As measured, Cu2NiSn (Fm-3m) has a volume of 13.26 Å³/atom (diffraction).
Q: What does LDA give for Cu2NiSn in Cmcm?
A: The volume is 12.9 Å³/atom.

Q: What does PBE give for Zr2Fe3Ge in P63/mmc (-3.6% isotropic strain within the (0001) plane)?
A: The net moment is 0.66 μB/atom.

Task: estimate the GLLB-SC result for Ga4Al4P7As in P3m1 (-1% [0001] uniaxial strain).
Answer: calculated smallest direct gap 2.094 eV

Q: What does HSE06@PBE give for Cd3Be3S5Se in P3m1 (+1% uniaxial strain along [0001])?
A: The calculated smallest direct gap is 2.495 eV.

Task: estimate the PBEsol result for KCu4Se3 in P4/mmm.
Answer: energy of formation -0.36 eV/atom

Q: What does r2SCAN give for ScInGa2O6 in R3 (+1.5% biaxial strain in the (0001) plane, other dimensions held)?
A: The calculated band gap is 3.18 eV.

Q: What does r2SCAN give for MnCo2Ge in Fm-3m (remark: without LO-TO splitting)?
A: The top optical phonon is 283 cm-1.

Q: What does revTPSS give for Ba2TiRuO6 in C2/m?
A: The net moment is 0.20 μB/atom.

Q: What does SevenNet-l3i5 (machine-learned potential) give for RuIrGeSi in P4mm (+0.5% biaxial strain in the (001) plane)?
A: The volume is 14.0 Å³/atom.

Task: estimate the PBEsol result for a sheet of HfZr2S6 (uniaxially strained in-plane by +3%, normal to a shortest lattice vector).
Answer: energy relative to the unstrained cell 7.682 meV/atom and uniaxial stress, positive in tension 2.200 N/m

Task: estimate the PBE result for Ta5NbV2C8 in P2/m (+1.5% uniaxial strain along [100]).
Answer: volume 10.8 Å³/atom

Task: estimate the MACE-MPA-0 (machine-learned potential) result for Cu2ScAlO4 in P-3m1.
Answer: shear modulus (Hill average) 49.47 GPa, Young's modulus (Hill average) 132.3 GPa, elastic constant C11 196.4 GPa, elastic constant C12 74.97 GPa, elastic constant C13 87.50 GPa and elastic constant C33 387.2 GPa

Q: What does LDA give for Cu3AgBr4 in P-43m?
A: The calculated band gap is 0.24 eV.

Q: What does PBEsol give for Fe2CS in Pmc21?
A: The density is 6.669 g/cm³, the mean distance to the nearest neighbour is 1.967 Å, the lattice constant a is 2.806 Å, the lattice constant b is 5.598 Å, the lattice constant c is 4.937 Å and the mean distance from the S site to its 6 nearest neighbours is 2.221 Å.

In the lab, unstrained IrO2 (tetragonal, P42/mnm) shows a = 4.498, c = 3.154 Å and a density of 11.66 g/cm³.
Q: What does PBE give for rutile-type IrO2 (+1% [001] uniaxial strain)?
A: The lattice constant a is 4.525 Å, the lattice constant c is 3.222 Å, the density is 11.29 g/cm³, the mean distance to the nearest neighbour is 1.981 Å, the shortest distance from O to its first shell of neighbours is 1.981 Å and the longest distance from O to its first shell of neighbours is 2.020 Å.

Q: What does PBEsol give for ScNiO3 in P4mm?
A: The calculated band gap is 0.00 eV.